Calculated properties

Task: estimate the DFT (LDA) result for hexagonal MoN3W2 (P-6m2).
Answer: mean atomic volume 9.8 Å³ per atom

Q: What does DFT (PBE) give for cubic O3Re (at 20 GPa)?
A: The mean atomic volume is 12.4 Å³ per atom.
Experimentally, O3Re (Pm-3m) at ambient pressure has a volume of 13.02 Å³/atom (diffraction).